Simulation summary

| Formula | Space group | Case | Method | Remark | Result | measured |
|---|---|---|---|---|---|---|
| Lu2Ir2Ga | Immm | - | r²SCAN | - | ρ_calc 13.96 g/cc; E_coh 6.13 eV per atom; density of states at the Fermi level 0.404 per eV per atom | - |
| wurtzite AlN | P63mc | - | HSE06 | - | theoretical energy band gap 5.62 eV | band gap = 6.2 eV (2H, 300 K) |
| (101̄2)-oriented Os₂B₃ surface | P6₃/mmc | - | r2SCAN+rVV10 | - | γ_surf 3.53 J m-2 | - |
| Zn₁₆AsS₁₅ | I4̄3m | - | HSE06 | - | formation energy -0.87 eV per atom | - |
| Ta₂BaO₆ | P3̄1m | - | r²SCAN | - | atomic volume 15.7 Å³ per atom | - |
| (101)-oriented Os₂LaB₂ surface | Fddd | - | r2SCAN+rVV10 | - | γ_surf 2.24 J m-2 | - |
| beta-Ga₂O₃ | C2/m | beryllium on the gallium site | the study of a defect (r2SCAN, against HSE06's band edges, with one trapped carrier's self-interaction removed) | - | ΔEf of the defect at midgap under optimal growth conditions for its formation 1.26 eV | - |
| GaBaSiH | P3m1 | - | r²SCAN | - | formation energy -0.53 eV per atom | - |
| PbCu₂₆ | Fm3̄m | - | PBEsol | - | ρ_calc 9.67 g/cc; density of states at the Fermi level 0.22 per eV per atom | - |
| Ga27GeAs26 | F-43m | - | r²SCAN | - | magnetization M 0.00 μ_B/atom | - |
| (111)-oriented Ga₂Mg₂Ac surface | P4/mmm | - | r²SCAN | - | workfunction 3.67 eV | - |
| LaMg2Ga2 | P4/mmm | (110) surface | r²SCAN | - | γ_surf 1.03 J m-2 | - |
| InP | - | sodium interstitial | a hydrogen-like model (on r2SCAN's band mass) | a hydrogen-like estimate | donor level below the CBM 0.01 eV; depth of the defect's deepest level from the nearer band edge 0.01 eV | - |
| (012)-oriented AuSc₂ surface | Pnma | - | LDA | - | γ_surf 1.65 J m-2 | - |
| GaSc₃O | Pm3̄m | - | r2SCAN+rVV10 | - | formation energy -1.67 eV per atom | - |
| (331)-oriented In₂PtLi surface | Fm3̄m | - | r²SCAN | - | γ_surf 0.82 J m-2 | - |
| (001)-oriented ZnIr₂Zr₂ surface | Immm | - | r²SCAN | - | γ_surf 1.98 J m-2 | - |
| beta-Li₃PO₄ | Pmn2₁ | - | r²SCAN | - | formation energy -2.59 eV per atom | formation enthalpy = -2096 kJ/mol (powder, 298.15 K, evaluated thermochemical data) |
| AgSr₂O₂Cl | R3̄m | - | r2SCAN+rVV10 | - | magnetization M 0.00 μ_B/atom | - |
| (001)-oriented CoMg₂₆O₂₇ surface | Fm3̄m | - | r²SCAN | - | γ_surf 1.08 J m-2 | - |
| (101̄4)-oriented AuSr₂O₂I surface | R3̄m | - | r2SCAN+rVV10 | - | γ_surf 0.53 J m-2 | - |
| tetragonal Mo₂B | I4/mcm | - | r2SCAN+rVV10 | - | atomic volume 12.1 Å³ per atom | volume = 12.15 Å³/atom (diffraction) |
| CuSr₂O₂Cl | R3̄m | - | HSE06 | - | theoretical Eg^dir 4.28 eV | - |
| (111)-oriented AlHfAu₂ surface | Fm3̄m | - | r2SCAN+rVV10 | - | workfunction 4.66 eV | - |